Simulation summary

Y5Ge3 in P63/mcm, at 6 GPa; AM05; theoretical band gap 0.00 eV; vs expt.: Y5Ge3 (P63/mcm) at ambient pressure: band gap = 0 eV (metallic, no gap)
Cs2AlGaC4O12 in P-1, no. 2; r2SCAN; volume 13.4 Å³/atom
TiMoIr4Ag2 in P-4m2, no. 115; SevenNet-0 (machine-learned potential); shear modulus (Hill average) 52.15 GPa; Young's modulus (Hill average) 145.8 GPa; elastic constant C11 298.7 GPa; elastic constant C12 233.6 GPa; elastic constant C13 204.2 GPa; elastic constant C33 277.2 GPa
C26H12Br4GaS14 in P21/m; HSE06+D3(BJ); volume 15.6 Å³/atom; vs expt.: volume = 16.26 Å³/atom (298 K, diffraction)
GaSF in P3m1, no. 156, at 1 GPa; r²SCAN+D3(BJ); theoretical smallest direct gap 3.964 eV
Se2S in P21, -2.4% biaxial strain in the (001) plane; r²SCAN+D3(BJ) (remark: doubtful: it relaxed to a cell whose proportions differ from the given one's by over 8%); theoretical band gap 1.52 eV
KClF6 in R-3m, no. 166; HSE06; theoretical band gap 4.46 eV
Rb2TiWN4 in I-4, no. 82; WC; volume 18.3 Å³/atom
CaTiN2 in P3m1, no. 156; r²SCAN+rVV10; hole mass (harmonic mean over directions) 0.711 m_e
Hf2MoCd in P4/mmm, no. 123; revTPSS; density of states within about 0.2 eV of the Fermi level 0.744 states/eV per atom; mean Fermi velocity 3.832 10⁵ m/s
KLaSiSe2S2 in P21, no. 4; MACE-MPA-0 (machine-learned potential); volume 28.9 Å³/atom
CsLaCdTe3 in Cmcm, no. 63, -0.75% uniaxial strain along [100]; PET-OMat-S (machine-learned potential); volume 41.8 Å³/atom; vs expt.: unstrained CsLaCdTe3 (Cmcm): volume = 39.28 Å³/atom (293 K, diffraction)
Sr2YScAg4Zn4 in C2/m; r2SCAN; formation energy -0.29 eV/atom
Hg5PbS3Se3 in P3m1; r2SCAN; density 7.301 g/cm³; mean distance to the nearest neighbour 2.637 Å; lattice constant a 4.295 Å; lattice constant c 21.98 Å; mean distance from the Pb site to its 4 nearest neighbours 2.927 Å
Mg2CdCu4O7 in R3m, no. 160; PBEsol; density of states within about 0.4 eV of the Fermi level 0.704 states/eV per atom
Zr3Pd in Pm-3n, no. 223; HSE06; theoretical band gap 0.00 eV
CrAl3 in I4/mmm, no. 139, -1% uniaxial strain along [001]; LDA (remark: not the ground state); net magnetic moment 0.43 μB/atom
Ag4WO5 in I4/m, no. 87, -2% biaxial strain in the (001) plane; GAM; energy relative to the unstrained cell 3.627 meV/atom; mean in-plane stress, positive in tension -1.615 GPa
Pb4ZnSeTe4 in R3m, no. 160; PBEsol; formation energy -0.33 eV/atom
LiLuS2 in R-3m, -3% biaxial strain in the (0001) plane; PET-OMat-S (machine-learned potential); energy relative to the unstrained cell 16.75 meV/atom; mean in-plane stress, positive in tension -4.754 GPa
Hg4S2SeTe in P3m1; PBEsol; volume 28.6 Å³/atom
tetragonal triuranium silicide; HSE12; density of states within about 0.4 eV of the Fermi level 0.850 states/eV per atom
SrBa4Se4S in Immm, no. 71; r2SCAN (remark: doubtful); mean electron effective mass 0.42 m_e
thiourea (thiocarbamide) in Pnma, no. 62, -1.2% uniaxial strain along [001]; PET-MAD-S 1.6+D3(BJ) (machine-learned potential); energy relative to the unstrained cell 0.077 meV/atom; uniaxial stress, positive in tension -0.219 GPa
Ag2ClI in P3m1; r2SCAN; hole mass (harmonic mean over directions) 0.608 m_e
Ta5V3N6 in C2/m, no. 12; BEEF-vdW; volume 11.1 Å³/atom
Zr2IrPt3Si4 in P-4m2, no. 115; r2SCAN; formation energy -1.02 eV/atom
alpha-O in C2/m, started as C2/c; DD-r²SCANH; net magnetic moment 1.00 μB/atom
Ni6CuGe in P-6m2, no. 187, +1% uniaxial strain along [1-100]; MACE-MPA-0 (machine-learned potential); volume 11.3 Å³/atom
V7Ir in I4/mmm, no. 139; SG4; density of states within about 0.2 eV of the Fermi level 0.898 states/eV per atom
MgHfF6 in P-31c; PBEsol; median energy of the optical transitions 13.08 eV
Sn3PtS7Te in R3m, no. 160, +1% uniaxial strain along [0001]; r2SCAN; energy relative to the unstrained cell 0.701 meV/atom; uniaxial stress, positive in tension 0.967 GPa